Computed values

AuCu2Bi3 in P-3m1; PET-OMat-S (machine-learned potential); shear modulus (Hill average): 17.16 GPa; Young's modulus (Hill average): 47.44 GPa; elastic constant C11: 85.40 GPa; elastic constant C12: 63.76 GPa; elastic constant C13: 48.71 GPa; elastic constant C33: 111.3 GPa
Al3B4N7 in Cm, at 4 GPa; rVV10; volume: 10.2 Å³/atom
BaPbSn2O6 in P4/mmm, at 10 GPa; GGA-PBEsol; volume: 13.1 Å³/atom
NbN in I41md; SevenNet-l3i5 (machine-learned potential); shear modulus (Hill average): 141.5 GPa; Young's modulus (Hill average): 360.4 GPa; elastic constant C11: 552.8 GPa; elastic constant C12: 195.8 GPa; elastic constant C13: 133.9 GPa; elastic constant C33: 401.9 GPa; vs experiment: NbN (hexagonal epsilon-NbN, P63/mmc): shear modulus = 200.5 GPa (ceramic, 300 K, ultrasonic interferometry); NbN (hexagonal): Young's modulus = 480 GPa
TiCoPtAl in P4mm; SCAN; energy of formation: -0.84 eV/atom
CSi4 in R3m; optB88-vdW; density of states within about 0.2 eV of the Fermi level: 0.139 states/eV per atom
RuIrO$_4$ in Cmmm; GGA-PBEsol (remark: without LO-TO splitting); top optical phonon: 722 cm-1
ordered Pd$_2$Ge$_{0.5}$Si$_{0.5}$ in P$\bar{6}$, (0001) plane strained biaxially by -0.5%; GGA-PBEsol; density of states within about 0.4 eV of the Fermi level: 0.212 states/eV per atom; energy relative to the unstrained cell: 0.339 meV/atom; mean in-plane stress, positive in tension: -0.685 GPa
cubic Cs3Sb in Fm-3m, at 1.5 GPa; GGA-PBE; hole mass (harmonic mean over directions): 0.565 m_e
Mg$_2$CdZn$_3$O$_6$ in Pmmm, (001) plane strained biaxially by -0.8%; r2SCAN meta-GGA; longest distance from O to its first shell of neighbours: 2.303 Å; strain normal to the (001) plane: 0.596 %
CdSiN$_2$ in R3m, (0001) plane strained biaxially by +0.5%; PET-MAD-S 1.6 (machine-learned potential); volume: 12.2 Å³/atom
tetragonal CuZr$_2$; GGA-PBE; density of states within about 0.2 eV of the Fermi level: 0.599 states/eV per atom; mean Fermi velocity: 3.998 10⁵ m/s
ordered AlP$_{0.25}$As$_{0.75}$ in Pmm2; GFN1-xTB (tight binding); volume: 21.6 Å³/atom
Pd3AgCuIn in P-6m2, at 2.5 GPa; GGA-PBEsol; volume: 15.2 Å³/atom
PbNaO2 in P4/mmm; SevenNet-0 (machine-learned potential); elastic constant C44: 47.08 GPa; Poisson's ratio (Hill average): 0.247; longitudinal speed of sound in a polycrystal: 4.309 km/s; transverse speed of sound in a polycrystal: 2.498 km/s; elastic Debye temperature: 341.1 K
TiSiC2 in P3m1; DFT-LDA; theoretical smallest direct gap: 0.975 eV
La$_2$Y$_2$Al$_2$O$_9$ in P3m1; r2SCAN meta-GGA; energy of formation: -3.19 eV/atom
ordered W$_{0.5}$Mo$_{0.5}$S$_2$, freestanding sheet, -2% uniaxial strain along the shortest lattice vector; MACE-MPA-0 (machine-learned potential); energy relative to the unstrained cell: 5.738 meV/atom; uniaxial stress, positive in tension: -3.155 N/m
SnGe$_2$Se$_2$Te in P3m1, +1.5% axial strain along [11$\bar{2}$0] at fixed cross-section; GGA-PBE; energy relative to the unstrained cell: 1.372 meV/atom; uniaxial stress, positive in tension: 1.185 GPa
HfTi2NiSi4 in Pm; GGA-PBEsol; density of states at the Fermi level: 0.567 states/eV per atom
InGa$_3$Se$_3$S in P3m1; SevenNet-l3i5+D3(BJ) (machine-learned potential); lowest optical phonon at the zone centre (negative if imaginary): 17.78 cm⁻¹
antifluorite dilithium selenide in Fm$\bar{3}$m, (110) plane strained biaxially by +0.5%; GGA-PBE; static permittivity: 8.3
Mg3ZnO4 in Pm-3m, +0.5% uniaxial strain along [110]; GGA-PBE; energy relative to the unstrained cell: 0.158 meV/atom; uniaxial stress, positive in tension: 1.303 GPa
FeNiSi$_2$O$_6$ in R$\bar{3}$; GGA-PBE; density of states within about 0.2 eV of the Fermi level: 0.478 states/eV per atom; spin polarisation near the Fermi level: -100 %; largest spin moment on one atom: 3.713 μB
ordered Sb$_2$Se$_{0.5}$Te$_{2.5}$ in C2/m, uniaxial strain ∥ [100]: -1%; HSE06@PBE (remark: doubtful: the step to a band edge, which was taken from another method's bands, may not hold here); theoretical band gap: 0.00 eV
MgAl$_2$HfO$_6$ in P4/mmm; GGA-PBE (remark: without LO-TO splitting); top optical phonon: 842 cm-1
FeSiAs in F$\bar{4}$3m; GGA-PBEsol; bulk modulus: 156 GPa
VHfZrNbO₈ in I-4, under 4.5 GPa; r2SCAN meta-GGA; volume: 10.6 Å³/atom
VCrP$_8$ in C2; AM05; density of states within about 0.2 eV of the Fermi level: 0.297 states/eV per atom
Li2TaNbO6 in R-3, -1.5% uniaxial strain along [1-100]; GGA-PBE; energy relative to the unstrained cell: 1.847 meV/atom; uniaxial stress, positive in tension: -3.334 GPa
Ru4GeSi3 in R3; GGA-PBEsol; lowest optical phonon at the zone centre (negative if imaginary): 149.8 cm⁻¹
Sr$_2$CaTi$_3$O$_9$ in P4/mmm, pressurized to 6 GPa; GGA-PBEsol; lattice constant a: 3.840 Å; lattice constant c: 11.52 Å; density: 4.916 g/cm³; mean distance to the nearest neighbour: 2.073 Å; shortest distance from Sr to its first shell of neighbours: 2.716 Å; longest distance from Sr to its first shell of neighbours: 2.738 Å